Experiment gives Rb2S (Fm-3m) a volume of 37.31 Å³/atom (diffraction).
Q: What does DFT (PBEsol) give for antifluorite rubidium sulfide (space group Fm-3m)?
A: The atomic volume is 37.7 Å3/atom.

Q: What does DFT (PBEsol) give for Zr2Ga (space group I4/mcm)?
A: The density of states within about 0.2 eV of the Fermi energy is 0.993 states/eV per atom.

Task: estimate the GFN1-xTB (tight binding) result for GaAlP2 (space group P3m1) (+0.5% uniaxial strain along [0001]).
Answer: strain energy 0.226 meV per atom and uniaxial stress (+ tensile, − compressive) 0.655 GPa

Q: What does DFT (PBE) give for Ba2Bi2O5 (space group P21/c)?
A: The average electron effective mass is 0.66 m_e.

Q: What does DFT (PBE) give for a 2D slab of ordered In0.5Ga0.5S (in the InGaSe2 lattice)?
A: The electron affinity (EA) is 4.95 eV.

Q: What does rev-vdW-DF2 give for CdGeO2 (space group Pnma)?
A: The formation energy is -1.13 eV per atom.

Task: estimate the DFT (PBE) result for TlAl2P3 (space group I-4m2).
Answer: compression modulus 70 GPa

Q: What does DFT (PBE) give for Mn3PtNi8 (space group P4/mmm)?
A: The magnetization M is 1.23 μB per atom.

Task: estimate the PET-OMAD-S (machine-learned potential) result for TiNbN2 (space group P-6m2) (+2% uniaxial deformation along [0001]).
Answer: strain energy 5.524 meV per atom and uniaxial stress (+ tensile, − compressive) 9.088 GPa

Q: What does SevenNet-l3i5 (machine-learned potential) give for LaPt5 (space group P6/mmm) (+3% (0001) biaxial strain)?
A: The strain energy is 25.69 meV per atom and the mean in-plane stress σ∥ (positive = tensile) is 6.715 GPa.

Q: What does DFT (PBE) give for Sr2HfSnO6 (space group I4/m)?
A: The calculated smallest direct gap is 4.582 eV.

Q: What does DFT (PBE) give for CsCl-type cesium hydride (space group Pm-3m) ([110], [001] shear strain component = +0.75%)?
A: The static εr is 18.0.

Task: estimate the PBE+D3 result for zinc indium selenide (ZnIn2Se4) (space group Ama2).
Answer: directional harmonic mean hole mass ⟨1/mh*⟩⁻¹ 0.461 m_e

Q: What does DFT (PBEsol) give for a sheet of PbSeO3?
A: The calculated band gap is 3.74 eV.

Q: What does DFT-LDA give for magnesium metasilicate (MgSiO3) (space group C2/m) ((100) plane strained biaxially by +3%, remaining dimensions unchanged) (remark: doubtful)?
A: The strain energy is 22.51 meV per atom.

Q: What does PET-OMat-S (machine-learned potential) give for ordered Sc0.8Al0.2N (space group R-3m) (-0.5% uniaxial deformation along [11-20])?
A: The strain energy is 0.286 meV per atom and the uniaxial stress (+ tensile, − compressive) is -1.711 GPa.

Task: estimate the DFT (PBEsol) result for KLaHfBiO6 (space group F-43m).
Answer: formation energy -2.40 eV per atom

Task: estimate the GW (G₀W₀@PBE) result for ordered KCl0.5Br0.5 (space group P4/mmm).
Answer: calculated smallest direct gap 7.260 eV

Q: What does r2SCAN meta-GGA give for ordered AlP0.375As0.625 (space group Amm2)?
A: The formation energy is -0.67 eV per atom.

Q: What does DFT (PBE) give for SnSi2O6 (space group C222)?
A: The calculated band gap is 3.00 eV.

Task: estimate the PBE0 result for AgCuHgI4 (space group P222) ((100) plane strained biaxially by +2.4%, remaining dimensions unchanged).
Answer: calculated band gap 1.65 eV

Q: What does non-SCC DFTB (tight binding) give for α-cristobalite silica (space group P41212) (+2% axial strain along [110] at fixed cross-section)?
A: The strain energy is 1.106 meV per atom and the uniaxial stress (+ tensile, − compressive) is 1.324 GPa.

Q: What does GW (G₀W₀@PBE) give for HfZrO4 (space group P-4m2) (-2.25% biaxial strain in the (001) plane)?
A: The calculated smallest direct gap is 6.084 eV.

Q: What does DFT (PBE) give for In2AlAsSb2 (space group Imm2) (-1.5% (001) biaxial strain)?
A: The strain energy is 3.064 meV per atom and the mean in-plane stress σ∥ (positive = tensile) is -1.040 GPa.